r2SCAN gives ordered CoGe0.5Si0.5 (space group P2_1) (under uniaxial strain of +0.75% in the [100] direction) a V/N of 11.3 Å³/atom.
PET-OMat-S+D3(BJ) (machine-learned potential) gives olivine-type MgAl2S4 a V/N of 18.8 Å³/atom. In experiments on it, the volume is 19.10 Å³/atom (diffraction).
PBE predicts that BaScInSi2 (space group Cmmm) (-1.2% biaxial strain in the (001) plane) has a V/N of 25.0 Å³/atom.
PBE predicts that Pd5CoSn2 (space group Pmm2) (at p = 2.5 GPa) has a V/N of 15.8 Å³/atom.
r2SCAN predicts that RuCoSi4 (space group P4/mmm) (at p = 4 GPa) has a V/N of 13.3 Å³/atom.
r2SCAN gives ordered Mg0.5Zn0.5O (space group P-4m2) a V/N of 11.8 Å³/atom.
PET-MAD-S 1.6 (machine-learned potential) gives Sn3CSi (space group R3m) a V/N of 23.3 Å³/atom.
MACE-MPA-0 (machine-learned potential) predicts that MgCd3Zn3O7 (space group Cm) has a V/N of 14.1 Å³/atom.
revTPSS gives TiHfCN (space group R3m) a V/N of 10.9 Å³/atom.
r2SCAN predicts that ordered Mg0.5Zn0.5Cu3 (space group P4/mmm) has a V/N of 12.4 Å³/atom.
PET-MAD-S 1.6 (machine-learned potential) predicts that marcasite-type RuP2 (space group Pnnm) has a V/N of 14.6 Å³/atom. Experiment gives it a volume of 14.42 Å³/atom (diffraction).
PBEsol predicts that Zn2Cd4SeTe5 (space group Pmm2) has a V/N of 31.0 Å³/atom.
PET-OMAD-S (machine-learned potential) gives WTiO4 (space group Pmmm) (+1.5% biaxial strain in the (100) plane) a V/N of 11.0 Å³/atom.
PET-OMAD-S (machine-learned potential) gives HfZrNb2O8 (space group P2/m) a V/N of 10.4 Å³/atom.
SevenNet-0 (machine-learned potential) predicts that NaZnHCl2 (space group Pmmm) has a V/N of 17.8 Å³/atom.
PET-MAD-S 1.6+D3(BJ) (machine-learned potential) predicts that ScBiAl2O6 (space group R3) (+0.8% uniaxial strain along [1-100]) has a V/N of 10.3 Å³/atom.
LDA predicts that Li2Hf2O5 (space group P4/mmm) has a V/N of 12.8 Å³/atom.
PBE+D3(BJ) gives AlB3P4 (space group Imm2) a V/N of 16.9 Å³/atom.
PET-OMat-S (machine-learned potential) predicts that Li3NbS4 (space group P-43m) (biaxial ε_∥ = +2.25%, (001) plane) has a V/N of 29.4 Å³/atom.
PBE predicts that Cd4Zn2Se3Te3 (space group Cm) (under uniaxial strain of -3.6% in the [010] direction) has a V/N of 30.3 Å³/atom.
PBEsol predicts that Zn4HfSiO8 (space group I-4) has a V/N of 12.4 Å³/atom.
PBEsol gives InAl3O6 (space group Cm) a V/N of 10.6 Å³/atom.
PBEsol predicts that Rh3Pb2S2 (space group R-3m) (biaxial ε_∥ = -1%, (0001) plane) has a V/N of 18.3 Å³/atom.
PBE gives L12 Pd3Sn (space group Pm-3m) a V/N of 16.5 Å³/atom. In the lab, Pd3Sn (Pm-3m) shows a volume of 15.61 Å³/atom (diffraction).
PBE+D3(BJ) gives NiTa2P3F3 (space group Cm) a V/N of 16.0 Å³/atom.
GFN1-xTB (tight binding) gives Zr3TaS8 (space group P2/m) (remark: doubtful: it relaxed to a cell whose proportions differ from the given one's by over 8%) a V/N of 19.8 Å³/atom.
SevenNet-0+D3(BJ) (machine-learned potential) gives ordered AuCl0.5Br0.5 (space group I4_1md) (biaxial ε_∥ = -3.6%, (001) plane) a V/N of 25.7 Å³/atom.
GFN1-xTB (tight binding) predicts that SnGe (space group F-43m) has a V/N of 28.3 Å³/atom.
EAM (force field) predicts that FeCoNi (space group I4mm) has a V/N of 11.2 Å³/atom.
PET-MAD-S 1.6 (machine-learned potential) gives ilmenite-type ZnSnO3 (space group R-3) a V/N of 11.4 Å³/atom.
MACE-MPA-0+D3(BJ) (machine-learned potential) gives InGa2N3 (space group P3m1) a V/N of 12.8 Å³/atom.
SevenNet-0 (machine-learned potential) predicts that tetragonal perovskite PbTiO3 has a V/N of 14.3 Å³/atom. In experiments on it, the volume is 12.63 Å³/atom (diffraction).